pyrochlore gadolinium iridate / DFT (r2SCAN) / m(Gd) 6.84 μB / m(Ir) 0.50 μB; vs lab value: ordered moment = 0.3 μB (pyrochlore, powder, for Ir)
Ni2Ir (space group C2/m) / DFT (r2SCAN) / m(Ir) 0.63 μB
MoIBr3 (space group #12) / r2SCAN+U+rVV10 / m(Mo) 2.00 μB / m(I) -0.17 μB
AgCoAsO4 (space group #82) / r2SCAN+U / m(Co) 2.53 μB / m(O) 0.04 μB